Computed values

rVV10 gives rhombohedral SnGeBi2Te5 in R3m (+1.6% axial strain in the [1-100] direction) an E_strain of 1.185 meV/atom and a uniaxial tensile stress (negative in compression) of 0.684 GPa.

PET-OMat-S (machine-learned potential) predicts that orthorhombic Au2GeSSe2 in Cmc2_1 (remark: doubtful: it relaxed to a cell whose proportions differ from the given one's by over 8%) has an enthalpy of formation of -0.18 eV/atom.

Experimentally, LaVO4 (I41/amd) has a = 7.457, c = 6.548 Å (powder). r²SCAN gives zircon-type lanthanum vanadate a length of lattice vector a of 7.467 Å, a unit-cell edge length c of 6.544 Å, a density ρ of 4.621 g/cm3 and a ⟨dNN⟩ of 1.838 Å.

r²SCAN gives Al2B3N5 in R3m (at 20 GPa) (remark: without LO-TO splitting) a highest phonon wavenumber at q = 0 (without LO–TO splitting) of 1288 cm^-1.

HSE06 predicts that orthorhombic ordered Hg0.5Zn0.5S in Pna2_1 (+2% equibiaxial strain in (001), other strain components zero) has a min. optical phonon freq. at Γ (imag. as negative) of 33.45 cm^-1.

PBEsol gives Mg4TaNbN6 in Cm (+1.6% biaxial strain in the (100) plane) a calculated Eg of 2.76 eV.

HSE06 gives CdBeSSe in P3m1 an electron effective mass of 0.26 m0.

r²SCAN gives hexagonal Nb2BSb in P6_3/mmc an electron-phonon resistivity at 300 K of 27.4 uOhm cm.